At the GGA-PBEsol level, Rb3HCl2 (P-3m1) shows a low-frequency dielectric constant of 6. According to HSEsol+SOC, RuAl7 (P2/m) has an atomic volume of 15 A^3/atom. At the GGA-PBEsol level, CdHgBe4S6 (P3m1) shows a formation energy of -0.7 eV atom⁻¹. According to HSE06+D3, InSe (C2/m) (+1.5% biaxial strain in the (100) plane, other dimensions held) has a lowest Γ-point phonon frequency excluding acoustic modes (imaginary reported as negative) of 67.72 cm-1. At the PET-MAD-S 1.6 (machine-learned potential) level, Ti3Pd5 (P4/mmm) (+1.6% biaxial strain in the (110) plane) shows a strain energy of 6.852 meV per atom and a direction-averaged in-plane stress σip (positive for tension) of 4.274 GPa. According to SG4, K2InGaH4 (Amm2) (remark: doubtful) has a mh* (harmonic average over directions) of 0.163 m₀. At the SevenNet-l3i5 (machine-learned potential) level, Sr2PtO4 (Cmmm) shows an atomic volume of 17 A^3/atom. At the HSE level, Y3NbO7 (Cmcm) shows an atomic volume of 13 A^3/atom. According to HSE, InAlSb2 (R3m) (+1.6% uniaxial strain along [11-20], other dimensions held) has an average nearest-neighbour interatomic distance of 2.730 angstrom, a shortest Sb nearest-neighbour distance of 2.672 angstrom and a maximum distance from Sb to its first-shell neighbors of 2.843 angstrom. At the TM level, ZrTiAg (I4mm) (-1% uniaxial strain along [100]) shows a D(E) averaged from about 0.2 eV below to about 0.2 eV above EF of 0.702 states/eV per atom, an average electron speed at the Fermi level of 3.202 10⁵ m/s, a strain energy of 0.601 meV per atom and a uniaxial stress (tension positive) of -1.016 GPa. According to HSE, CoAgSn4 (P4/mmm) (on the lattice of CoCuSn4) (remark: without LO-TO splitting) has a highest Γ-point phonon frequency of 204 cm-1. According to PBEsol+D4, AlInN2 (P-4m2) (+3% uniaxial strain along [100]) has a calculated Eg of 1.1 eV. Measurements on Al0.5In0.5N (alloy, wurtzite, P63mc) find an optical gap of 2.56 eV (film, sputtered on sapphire, degenerate n-type 10^20-10^21 cm-3, Burstein-Moss shifted). At the TM level, CoCu7 (Fm-3m) (remark: not the ground state) shows an atomic volume of 11 A^3/atom. According to GGA-PBEsol, Hf2GeAs3 (P-4m2) has a formation energy of -0.8 eV atom⁻¹. According to HSE, Sr2CuO3 (Immm) (+2% biaxial strain in the (010) plane, other dimensions held) has a calculated Eg of 0.0 eV. In experiments on unstrained Sr2CuO3 (Immm), the optical gap is 1.5 eV (roughly, the absorption edge, at an unstated temperature). According to PET-OMAD-S (machine-learned potential), Ag2TeS (Cmc2_1) has a lowest Γ-point phonon frequency excluding acoustic modes (imaginary reported as negative) of 30.84 cm-1.